Task: estimate the rSCAN result for 1T-hafnium(IV) sulfide (P-3m1, #164) (+1.6% biaxial strain in the (0001) plane).
Answer: calculated smallest valence-to-conduction band gap at the same k-point 1.736 eV

Q: What does HSE06@PBE give for cubic tungsten(VI) chloride (Im-3m, #229)?
A: The calculated smallest valence-to-conduction band gap at the same k-point is 3.402 eV.

Task: estimate the PBEsol result for vacancy-ordered double perovskite cesium hexaiodostannate(IV) (-1% biaxial strain in the (001) plane).
Answer: E_strain 0.273 meV/atom and ⟨σ_∥⟩ (tension positive) -0.132 GPa

Q: What does PBEsol give for trigonal HfMoN₂ (P-3m1, #164) (+2.25% uniaxial strain along [1-100])?
A: The D(E) averaged from about 0.2 eV below to about 0.2 eV above E_F is 0.297 states/eV per atom.

Q: What does PBE give for Heusler VFe₂Sn (remark: not the ground state; doubtful)?
A: The V/N is 13.4 Å3/atom.
Measurements on VFe2Sn (Fm-3m) find a volume of 13.23 Å³/atom (diffraction).

Task: estimate the r2SCAN result for rhombohedral Li₃Al₂ (R-3m, #166) (+3.6% biaxial strain in the (11-20) plane) (remark: doubtful).
Answer: lattice parameter c 14.63 Å
In the lab, unstrained Li3Al2 (R-3m) shows a = 4.482, c = 14.18 Å (powder X-ray diffraction).

Q: What does r2SCAN give for trigonal Cr₃TaCN₃ (P3m1, #156)?
A: The lowest zone-centre optic mode frequency (negative when imaginary) is 146.5 cm⁻¹.

Q: What does PBEsol give for SrCd2As2 (P-3m1) (-2.4% biaxial strain in the (0001) plane)?
A: The strain along the (0001) plane normal is 1.733 %.

Q: What does PBEsol give for trigonal Cd₂HgZnS₄ (P3m1, #156) (P3m1 order with 40% unlike pairs)?
A: The V/N is 23.5 Å3/atom.

Q: What does r2SCAN give for Ti3C2Si (P63/mmc)?
A: The V/N is 12.0 Å3/atom.
In experiments on it, the volume is 12.06 Å³/atom (diffraction).

Task: estimate the HSE06@PBE result for monoclinic ZnAl₂P₂I₂ (C2, #5) (+2% biaxial strain in the (001) plane, other dimensions held).
Answer: calculated smallest valence-to-conduction band gap at the same k-point 2.215 eV

Q: What does PBEsol give for tetragonal AgAuSn (I4/mmm, #139) (-1.5% uniaxial strain along [110])?
A: The cell length a is 4.060 Å, the lattice parameter c is 14.31 Å, the theoretical density is 11.93 g/cm^3, the mean nearest-neighbour distance is 2.785 Å, the minimum first-shell distance around Ag is 2.845 Å and the longest Ag–neighbour distance in the first coordination sphere is 3.149 Å.

Task: estimate the AM05 result for HfV3O8 (P-4m2).
Answer: max. atomic spin moment m_s 1.065 μ_B

Q: What does PBE give for ZnSnO2 (P4mm)?
A: The orientationally averaged effective hole mass (harmonic average) is 0.896 m_e.

Task: estimate the PBE result for HgZnTe2 (P-4m2) (-1.5% biaxial strain in the (110) plane).
Answer: lowest zone-centre optic mode frequency (negative when imaginary) 27.66 cm⁻¹

Task: estimate the PBE0@PBE result for rhombohedral double perovskite Ba₂BiTaO₆ (+3% biaxial strain in the (10-10) plane, other dimensions held).
Answer: calculated smallest valence-to-conduction band gap at the same k-point 4.414 eV
Measurements on Ba2BiTaO6 (R-3) find a band gap of 3.2 eV (film, 40 nm, optical absorption).